| Crystal | Space group | Case | Method | Remark | Result | experimental value |
|---|---|---|---|---|---|---|
| Na3HgF6 | R3, rhombohedral | - | HSE12s | - | volume 14.4 Å³/atom | - |
| HfNbMo3 | R3m, rhombohedral | - | r²SCAN | - | density 10.92 g/cm³; mean distance to the nearest neighbour 2.737 Å; lattice constant a 4.523 Å; lattice constant c 14.40 Å; mean distance from the Hf site to its 14 nearest neighbours 2.996 Å | - |
| MoPd4 | I4/m | +2% biaxial strain in the (001) plane | r²SCAN-L | - | density of states within about 0.2 eV of the Fermi level 0.835 states/eV per atom; energy relative to the unstrained cell 7.240 meV/atom; mean in-plane stress, positive in tension 3.647 GPa | - |
| InGa3Te2S2 | P3m1, trigonal | +1.12% shear strain between [1-100] and [11-20] | r²SCAN+D3(BJ) | - | lowest optical phonon at the zone centre (negative if imaginary) 19.55 cm⁻¹ | - |
| Mo4ZnC2P | P-6m2, hexagonal | on the lattice of Nb4ZnC2P | r²SCAN+SOC | - | calculated band gap 0.00 eV | - |
| AlBiO3 | C2/m | +1% biaxial strain in the (001) plane | evGW0@r²SCAN | - | calculated band gap 4.22 eV | - |
| cobalt monoboride | P63/mmc, hexagonal | on the lattice of IrB | PBEsol | - | resistivity times mean free path, ρλ (mean over directions) 17.13 10⁻¹⁶ Ω m²; resistivity times mean free path, ρλ (in the basal plane) 22.22 10⁻¹⁶ Ω m²; resistivity times mean free path, ρλ (along c) 11.76 10⁻¹⁶ Ω m² | - |
| CsRbSbF5 | Amm2, orthorhombic | +0.8% biaxial strain in the (100) plane | DSH | - | calculated band gap 8.56 eV | - |
| ilmenite-type MnNiO3 | - | -3% biaxial strain in the (0001) plane, other dimensions held | PET-OMat-S (machine-learned potential) | without LO-TO splitting | highest zone-center phonon 686 cm-1 | - |
| ordered GeS0.5Te0.5 | Cm, monoclinic | - | WC | - | calculated smallest direct gap 0.432 eV | - |
| zinc-blende boron arsenide | - | +1.6% uniaxial strain along [110] | HSE06 | - | calculated smallest direct gap 3.952 eV; energy relative to the unstrained cell 3.411 meV/atom; uniaxial stress, positive in tension 5.014 GPa | unstrained BAs (zinc blende, F-43m): smallest direct gap 4.12 eV (300 K, spectroscopic ellipsometry) |
| VPtGa | F-43m, cubic | - | TASK | - | hole mass (harmonic mean over directions) 0.405 m_e | - |
| YN2 | C2/c | - | HSE06 | - | formation energy -0.75 eV/atom | - |
| Mg2PtAl | P63/mmc, hexagonal | - | r²SCAN+D3(BJ)-ATM | - | formation energy -0.76 eV/atom | - |
| MgTi4SnC2 | P-6m2, hexagonal | - | PET-OMat-S (machine-learned potential) | - | shear modulus (Hill average) 61.69 GPa; Young's modulus (Hill average) 154.7 GPa; elastic constant C11 229.4 GPa; elastic constant C12 66.98 GPa; elastic constant C13 42.49 GPa; elastic constant C33 188.3 GPa | - |
| MgLa2SiO6 | C2/m, monoclinic | - | MS1 | - | electron effective mass 0.71 m_e | - |
| Zn3Al | Cmmm, orthorhombic | - | HSE06 | doubtful: it relaxed to a cell whose proportions differ from the given one's by over 8% | volume 15.7 Å³/atom | - |
| InCdGaF6 | P312, trigonal | +3.6% biaxial strain in the (0001) plane | LDA | - | calculated smallest direct gap 2.550 eV | - |
| SrLa2Se4 | Fd-3m, cubic | - | r²SCAN | - | density 4.468 g/cm³; mean distance to the nearest neighbour 3.004 Å; lattice constant a 12.65 Å; mean distance from the La site to its 6 nearest neighbours 3.022 Å | - |
| ScInGa2N4 | R-3m, rhombohedral | +2.4% biaxial strain in the (0001) plane, other dimensions held | HSE06 | - | calculated smallest direct gap 2.602 eV | - |
| PtGaGe | F-43m, cubic | - | r²SCAN | - | density of states within about 0.4 eV of the Fermi level 0.299 states/eV per atom | - |
| Sc4HfZrN4 | C2/m | - | PET-OMat-S (machine-learned potential) | - | transverse speed of sound in a polycrystal 3.964 km/s; elastic Debye temperature 540.1 K | - |
| Nb4W3Mo2 | P-3m1, trigonal | - | r²SCAN+SOC | - | volume 16.7 Å³/atom | - |
| InGaB2N4 | I-42m, tetragonal | - | PBEsol | - | formation energy -0.32 eV/atom | - |